Crystal, Space group, Functional, Remark, Result, observed
Ir2InO6, P-31m, SevenNet-l3i5 (machine-learned potential), doubtful: the cell is unstable against strain in DFT, elastic stiffness c44 44.49 GPa; Poisson's ratio (Hill) 0.363; isotropic aggregate VP 4.494 km/s; polycrystalline shear wave velocity 2.084 km/s; Debye temperature (elastic) 304.3 K, -
I1 Nb3 Se12, "P4/mnc, #128", DFT (r2SCAN), -, elastic stiffness c44 0.54 GPa; Poisson's ratio (Hill) 0.349, -
Fe1 Si2, "P4_2/mnm, #136", DFT (PBEsol), -, elastic stiffness c44 82.38 GPa; Poisson's ratio (Hill) 0.304, -
Al1 As1 Ga1 Sb1, "R3m, #160", PET-MAD-S 1.6 (machine-learned potential), -, elastic stiffness c44 30.68 GPa; Poisson's ratio (Hill) 0.255; empirically predicted hardness HV 5.075 GPa; isotropic aggregate VP 4.670 km/s; polycrystalline shear wave velocity 2.677 km/s; Debye temperature (elastic) 299.0 K, -
Mo1 W6, "I4/mmm, #139", SevenNet-l3i5 (machine-learned potential), -, elastic stiffness c44 79.29 GPa; Poisson's ratio (Hill) 0.376; isotropic aggregate VP 4.927 km/s; polycrystalline shear wave velocity 2.197 km/s; Debye temperature (elastic) 291.9 K, -
Cs2 Ga3, "I4/mmm, #139", DFT (PBEsol), -, elastic stiffness c44 16.91 GPa; Poisson's ratio (Hill) 0.188; isotropic aggregate VP 2.845 km/s; polycrystalline shear wave velocity 1.764 km/s; Debye temperature (elastic) 185.0 K, -
Mg4 Pt2 Y1, "P4_2/mnm, #136", PET-OMAD-S (machine-learned potential), -, elastic stiffness c44 28.84 GPa; Poisson's ratio (Hill) 0.344; isotropic aggregate VP 3.811 km/s; polycrystalline shear wave velocity 1.860 km/s; Debye temperature (elastic) 230.2 K, -
Mo8 V1, "I4/mmm, #139", SevenNet-0 (machine-learned potential), -, elastic stiffness c44 3.71 GPa; Poisson's ratio (Hill) 0.470; isotropic aggregate VP 5.242 km/s; polycrystalline shear wave velocity 1.254 km/s; Debye temperature (elastic) 170.6 K, -
At5 K4 Na1, "R-3m, #166", PET-MAD-S 1.6 (machine-learned potential), -, elastic stiffness c44 7.71 GPa; Poisson's ratio (Hill) 0.351; isotropic aggregate VP 1.885 km/s; polycrystalline shear wave velocity 0.903 km/s; Debye temperature (elastic) 83.57 K, -
Co1 Ga1 Ge1, "F-43m, #216", DFT (PBEsol), -, elastic stiffness c44 50.02 GPa; Poisson's ratio (Hill) 0.355; isotropic aggregate VP 5.082 km/s; polycrystalline shear wave velocity 2.411 km/s; Debye temperature (elastic) 331.9 K, -
TaRuRhGa, I-4m2, PET-OMAD-S (machine-learned potential), -, elastic stiffness c44 107.6 GPa; Poisson's ratio (Hill) 0.326; isotropic aggregate VP 5.192 km/s; polycrystalline shear wave velocity 2.637 km/s; Debye temperature (elastic) 361.1 K, -
Br6 Ga2 Pb1, "R3, #146", DFT (LDA), -, elastic stiffness c44 8.85 GPa; Poisson's ratio (Hill) 0.326, -
Cu4 Ga6 Y1, "P-6m2, #187", MACE-MPA-0 (machine-learned potential), -, elastic stiffness c44 35.66 GPa; Poisson's ratio (Hill) 0.360, -
Ge1 Ru2 Si1 Y1, "I4mm, #107", PET-OMat-S (machine-learned potential), -, elastic stiffness c44 62.02 GPa; Poisson's ratio (Hill) 0.296; isotropic aggregate VP 5.563 km/s; polycrystalline shear wave velocity 2.994 km/s; Debye temperature (elastic) 384.7 K, -
S2 Sb2 Te1, "R3m, #160", SevenNet-0+D3(BJ) (machine-learned potential), -, elastic stiffness c44 9.40 GPa; Poisson's ratio (Hill) 0.377, -
C40 WSi2, -, PET-OMAD-S (machine-learned potential), -, elastic stiffness c44 126.7 GPa; Poisson's ratio (Hill) 0.239; isotropic aggregate VP 6.306 km/s; polycrystalline shear wave velocity 3.693 km/s; Debye temperature (elastic) 514.2 K, "WSi2 (I4/mmm): Poisson's ratio = 0.15 (single crystal, ultrasonic pulse echo at room temperature), Debye temperature = 625 K (single crystal, from elastic constants, from pulse-echo elastic constants at room temperature)"
Co1 Ni1 Pd1 Pt1, "I-4m2, #119", EAM (force field), -, elastic stiffness c44 93.77 GPa; Poisson's ratio (Hill) 0.370; isotropic aggregate VP 4.640 km/s; polycrystalline shear wave velocity 2.110 km/s; Debye temperature (elastic) 302.2 K, -
C1 In1 Nb1 Ta1, "P-6m2, #187", PET-OMat-S (machine-learned potential), -, elastic stiffness c44 106.3 GPa; Poisson's ratio (Hill) 0.245; isotropic aggregate VP 5.182 km/s; polycrystalline shear wave velocity 3.010 km/s; Debye temperature (elastic) 394.7 K, -
Ba2 Ga1 O1 Sr1, "P4/mmm, #123", SevenNet-l3i5 (machine-learned potential), -, elastic stiffness c44 17.56 GPa; Poisson's ratio (Hill) 0.272; isotropic aggregate VP 3.220 km/s; polycrystalline shear wave velocity 1.802 km/s; Debye temperature (elastic) 188.6 K, -
Co1 Cu2 Pt1, "I-4m2, #119", MACE-MPA-0 (machine-learned potential), -, elastic stiffness c44 91.44 GPa; Poisson's ratio (Hill) 0.337; isotropic aggregate VP 4.438 km/s; polycrystalline shear wave velocity 2.200 km/s; Debye temperature (elastic) 314.8 K, -
Cu1 Sc6 Te2, "P-62m, #189", MACE-MPA-0 (machine-learned potential), -, elastic stiffness c44 48.74 GPa; Poisson's ratio (Hill) 0.283; isotropic aggregate VP 4.778 km/s; polycrystalline shear wave velocity 2.628 km/s; Debye temperature (elastic) 310.7 K, -
Au1 Ca2 Mg1, "P4/mmm, #123", PET-OMAD-S (machine-learned potential), -, elastic stiffness c44 26.79 GPa; Poisson's ratio (Hill) 0.287; isotropic aggregate VP 3.497 km/s; polycrystalline shear wave velocity 1.911 km/s; Debye temperature (elastic) 213.8 K, -
CaYPt2, P4/mmm, PET-OMat-S (machine-learned potential), -, elastic stiffness c44 30.16 GPa; Poisson's ratio (Hill) 0.330; isotropic aggregate VP 3.421 km/s; polycrystalline shear wave velocity 1.723 km/s; Debye temperature (elastic) 206.5 K, -
Ni2 Pt1 Zr2, "P4/mbm, #127", MACE-MPA-0 (machine-learned potential), -, elastic stiffness c44 57.76 GPa; Poisson's ratio (Hill) 0.341; isotropic aggregate VP 4.706 km/s; polycrystalline shear wave velocity 2.310 km/s; Debye temperature (elastic) 305.4 K, -
Ga2 Hf1 Zr2, "P4/mbm, #127", PET-OMat-S (machine-learned potential), -, elastic stiffness c44 94.61 GPa; Poisson's ratio (Hill) 0.243; isotropic aggregate VP 5.000 km/s; polycrystalline shear wave velocity 2.913 km/s; Debye temperature (elastic) 355.1 K, -
Ba1 Ni9 Sc2, "R-3m, #166", SevenNet-l3i5 (machine-learned potential), -, elastic stiffness c44 50.86 GPa; Poisson's ratio (Hill) 0.348, -
Ta3W2Mo, P4/mmm, MACE-MPA-0 (machine-learned potential), -, elastic stiffness c44 65.18 GPa; Poisson's ratio (Hill) 0.361; isotropic aggregate VP 4.979 km/s; polycrystalline shear wave velocity 2.323 km/s; Debye temperature (elastic) 302.7 K, -
Fe3 Mn1 Ni3, "R3m, #160", PET-OMat-S (machine-learned potential), -, elastic stiffness c44 58.64 GPa; Poisson's ratio (Hill) 0.102, -
Be3 Te7 Zn4, "R3m, #160", PET-OMat-S (machine-learned potential), -, elastic stiffness c44 23.40 GPa; Poisson's ratio (Hill) 0.265, -
Al1 Ba2 P1 Pt6, "R-3m, #166", MACE-MPA-0 (machine-learned potential), -, elastic stiffness c44 30.51 GPa; Poisson's ratio (Hill) 0.356; isotropic aggregate VP 3.538 km/s; polycrystalline shear wave velocity 1.674 km/s; Debye temperature (elastic) 201.5 K, -
Al4 Ni1 Rh2 Ru1, "P4mm, #99", SevenNet-0 (machine-learned potential), -, elastic stiffness c44 56.10 GPa; Poisson's ratio (Hill) 0.382; isotropic aggregate VP 5.742 km/s; polycrystalline shear wave velocity 2.506 km/s; Debye temperature (elastic) 356.6 K, -
B2 C1 S1, "I-42d, #122", MACE-MPA-0+D3(BJ) (machine-learned potential), -, elastic stiffness c44 171.5 GPa; Poisson's ratio (Hill) 0.243; isotropic aggregate VP 11.12 km/s; polycrystalline shear wave velocity 6.477 km/s; Debye temperature (elastic) 1026 K, -